Simulation summary

compound, space group, case, theory, remark, result, expt.
(110)-oriented MgYAu2 surface, #123, 9.6-Å-thick slab, MS0, doubtful, N(E) within ~0.2 eV of E_F 0.580 states/eV per atom, -
NbIn, I4/mmm, "Ga substituting for In, 1 in 12", DFT-r2SCAN, -, lattice parameter a 9.905 Å; c-axis lattice parameter 3.436 Å; mean distance between the dopant and its 12 nearest neighbours 3.099 Å; ΔV/V (per-atom volumes) -1.088 %, -
Rb6TeSe5, #157, -, PBEsol+D3(BJ), doubtful: it includes the strain energy of another functional's geometry, enthalpy of formation -0.88 eV/atom, -
ordered MoSe1.8Te0.2, #8, -, HSE06+D3(BJ), -, calculated E_g (direct) 1.879 eV, "MoSe1.8Te0.2 (alloy, P63/mmc): optical gap 1.49 eV (1 layer, photoluminescence peak)"
(100)-oriented In3P2As surface, #31, 8.4-Å-thick slab, MACE-MPA-0 (machine-learned potential), -, γ_surf 0.51 J/m^2, -
Ca2AuCu3Ge4, #115, "Pt_Au center, 1 out of 4", DFT-HSE06, -, N(E) within ~0.4 eV of E_F 0.316 states/eV per atom, -
RaPtBr3Cl3, #8, -, DFT-HSE06, -, average volume per atom 31.8 A^3/atom, -
ordered Cd0.8Hg0.2Se0.4Te0.6, #8, "As_Te center (site 2 of 3), 1 out of 9", r²SCAN+D3(BJ)-ATM, "doubtful: the moment doesn't fit the electron count, so bands are partly filled on this k-mesh", net spin magnetisation per cell 0.556 Bohr magnetons; largest atomic spin magnetic moment 0.089 Bohr magnetons, -
lanthanum orthovanadate (LaVO4), #88, "(001) slab, 14.8-Å-thick slab", DFT-r2SCAN, -, γ_surf 0.73 J/m^2, -
SrTe2, Pnma, "neutral Sr vacancy, 24-atom cell, Sr-rich", SevenNet-l3i5 (machine-learned potential), -, formation enthalpy 3.74 eV, -
Ba2LaRuO6, #2, "Br_O center (site 3 of 3), 1 out of 18", B1WC, not the ground state, net spin magnetisation per cell 8 Bohr magnetons; largest atomic spin magnetic moment 2.070 Bohr magnetons, -
Sc4RhPt2Zn, #166, -, PET-MAD-S 1.6 (machine-learned potential), -, G_VRH 46.45 GPa; Young's modulus E in the Hill approximation 123.8 GPa; elastic constant C11 196.2 GPa; elastic constant C12 93.31 GPa; elastic constant C13 80.01 GPa; elastic constant C33 207.5 GPa, -
rock-salt magnesium telluride, -, -, DFT-HSE06, -, calculated E_gap 1.07 eV, MgTe (phase not stated): band gap 3.6 eV
LaPtGa3, I4mm, "(100) surface, 4.3 Å film", r²SCAN+SOC, -, work function φ 4.11 eV, -
BaCa, P4/nmm, "(100) surface, 11.7 Å film", PET-OMat-S (machine-learned potential), -, γ_surf 0.31 J/m^2, -
(100)-oriented ordered In0.2Ga0.8P0.8Sb0.2 surface, #44, 6.0-Å-thick slab, DFT-r2SCAN, -, calculated E_g (direct) 0.945 eV, -
AuGaTe2, #122, "neutral O_i center, 32-atom simulation cell, with respect to the elemental phases", BEEF-vdW, doubtful: it includes the strain energy of another functional's geometry, formation enthalpy -0.90 eV, -
AuGaBrI3, #1, "two-dimensional (2D) nanosheet, layer count 2", HSEsol, doubtful, electron affinity (EA) 4.27 eV, -
Ba2NiAuAs2, P-6m2, "neutral As vacancy (next to 3 Ni), 24-atom cell, from the pure elements", DFT-r2SCAN, -, formation enthalpy 2.99 eV, -
Zr2RhPt3Si4, #115, -, r²SCAN+SOC, -, N(E) within ~0.4 eV of E_F 0.237 states/eV per atom, -
Pd3Au2SnAs2, #8, -, DFT-HSE06, -, average volume per atom 17.7 A^3/atom, -
Mn4FePtNi4, P4mm, -, DFT-PBEsol, -, average volume per atom 12.1 A^3/atom, -
ScPt2Zn3, P6/mmm, "neutral Zn vacancy, 36-atom cell", DFT-r2SCAN, -, average displacement of first-nearest-neighbor atoms away from the defect site -0.118 Å; displacement d_max of the most displaced host atom 0.253 Å, -
ordered Ga0.5Al0.5As0.5Sb0.5, #160, -, r²SCAN+D4, -, average volume per atom 25.6 A^3/atom, -